Calculated properties

CrBr<sub>2</sub> (chromium(II) bromide) (P4<sub>2</sub>/mnm, No. 136); DFT (LDA); largest spin moment on one atom: 3.510 μB
Al<sub>2</sub>EuB<sub>2</sub>O<sub>7</sub> (R-3c, No. 167); PBE+U; largest spin moment on one atom: 6.740 μB
V<sub>5</sub>CaBa<sub>4</sub>O<sub>15</sub> (P4/m, No. 83); DFT-r2SCAN; largest spin moment on one atom: 1.240 μB
FePS<sub>3</sub> (iron phosphorus trisulfide) (C2/m, No. 12); rev-vdW-DF2 (remark: not the ground state); largest spin moment on one atom: 3.106 μB; vs measured: ordered moment 4.52 μB (monoclinic layered, single crystal, for Fe, 2 K, single-crystal neutron diffraction)